[HSE06@PBE] yttrium tantalate (P2_1/c, No. 14): calculated VBM–CBM gap = 4.7 eV [observed: YTaO4 (phase not stated): optical gap = 5.0 eV (luminescence excitation spectrum)]
[LDA] GaAl2Sb3 (P3m1, No. 156), (11-20) facet, 8.8 Å film: CBM depth below vacuum = 4.1 eV
[r2SCAN] LaAgSb2 (P4/nmm), (100) surface, 6.6 Å film: work function = 4.2 eV
[PBE] indium metaphosphate (Cc, No. 9) (remark: doubtful): direction-averaged hole mass m_h (harmonic mean) = 3.448 mₑ
[PET-OMAD-S (machine-learned potential)] Ga7As3PSb3 (P1, No. 1): bulk modulus = 58 GPa
[PET-OMAD-S (machine-learned potential)] InGaAlAs3 (P3m1, No. 156): formation enthalpy = -0.3 eV/atom
[SevenNet-l3i5 (machine-learned potential)] BaPbSO5 (Cm): volume = 18 Å³/atom
[PBE] Y2In2Al3GaO12 (R3, No. 146): electron effective mass m* = 0.35 mₑ
[r2SCAN] FeNi2 (P2/m, No. 10): net spin moment = 1.4 μB/atom [observed: FeNi2 (alloy, Fm-3m): saturation moment per atom = 1.444 μB (2 K, SQUID)]
[PBE] barium tritelluride (P-42_1m, No. 113), (100) facet, 15.8 Å film (remark: doubtful: it includes the strain energy of another functional's geometry): surface formation energy = 0.2 J m⁻²
[HSE06] Mg2STe (Cm, No. 8): calculated lowest direct band-gap energy E_dir = 2.750 eV
[r2SCAN] Sr2Ca2Bi2O (Imm2, No. 44), (100) facet, 12.0 Å film: calculated VBM–CBM gap = 0.0 eV